DFT results

| compound | space group | case | theory | remark | result | experiment |
|---|---|---|---|---|---|---|
| wurtzite BP | - | pressure: 7.5 GPa | GFN1-xTB (tight binding) | - | min. optical phonon freq. at Γ (imag. as negative) 187.4 cm-1 | - |
| MoTeSe | R3m | +1% biaxial strain in the (0001) plane | PBE+D3(BJ) | - | perpendicular strain ε_⊥ along the (0001) normal -0.637 % | - |
| LiAgCl₂ | #160 | - | optB88-vdW | without LO-TO splitting | highest optical phonon frequency at Γ 358 cm-1 | - |
| MoSi₃C₄ | #156 | - | r2SCAN meta-GGA | - | density of electronic states g(E) within roughly 0.2 eV on either side of the Fermi level 0.213 states/eV per atom | - |
| Cr₂Mn₂O₇ | #43 | - | r2SCAN meta-GGA | - | max. atomic spin moment m_s 4.000 Bohr magnetons | - |
| Nb3Ir | Pm-3n | - | DFT (PBEsol) | - | density of electronic states g(E) within roughly 0.2 eV on either side of the Fermi level 0.672 states/eV per atom | - |
| fluorite-type SnO₂ | #225 | - | DFT (PBEsol) | doubtful: the gap is so narrow that the bands may be crossed or inverted | computed bandgap 0.07 eV | SnO2 (phase not stated): band gap 3.5 eV (approximate value, undoped n-type) |
| ordered Cd₀.₅Zn₀.₅SiO₃ | #146 | - | r2SCAN meta-GGA | - | volume per atom 9.8 Å³/atom | - |
| MnSb | Cmcm | - | PW91 | - | volume per atom 20.5 Å³/atom | MnSb (P63/mmc): volume 21.57 Å³/atom (diffraction) |
| HInO₂ | #31 | - | DFT (PBEsol) | - | harmonic mean of the directional hole effective masses 0.981 m_e | - |
| Cs3CoF6 | Fm-3m | - | DFT (PBE) | not the ground state | volume per atom 22.0 Å³/atom | - |
| CoTiAl₂ | #160 | - | DFT (PBEsol) | - | density of electronic states g(E) within roughly 0.2 eV on either side of the Fermi level 0.978 states/eV per atom; mean magnitude of the group velocity on the Fermi surface 2.191 10⁵ m/s; ħω_p (directional average) 3.613 eV; free-carrier plasma energy in the ab plane 3.811 eV; c-axis unscreened plasma energy 3.180 eV; orientation-averaged ρλ product 11.31 10⁻¹⁶ Ω m² | - |
| ordered Ge₀.₅Si₀.₅O₂ | #65 | +2% [100] uniaxial strain | MACE-MPA-0 (machine-learned potential) | - | strain-induced change in total energy 4.731 meV per atom; uniaxial normal stress (compression negative) 8.388 GPa | - |
| ordered WS₀.₅Se₁.₅ | - | 2D sheet, +1.6% in-plane uniaxial strain perpendicular to the shortest lattice vector | TPSS | - | electron band mass 0.36 m_e | - |
| AuScI4 | C2/m | at 3 GPa | PBE+D3(BJ) | - | cell parameter a 13.02 Å; lattice parameter b 4.041 Å; cell length c 7.084 Å; ρ 6.761 g/cm^3; mean nearest-neighbor separation 2.865 Å; average nearest-neighbor distance at the 6-coordinate Sc site 2.859 Å | - |
| Sn2Si3 | Cm | +2% biaxial strain in the (001) plane, other dimensions held | DFT (PBEsol) | - | density of electronic states g(E) within roughly 0.2 eV on either side of the Fermi level 0.059 states/eV per atom; strain-induced change in total energy 9.235 meV per atom; mean biaxial stress (tension positive) 2.846 GPa | - |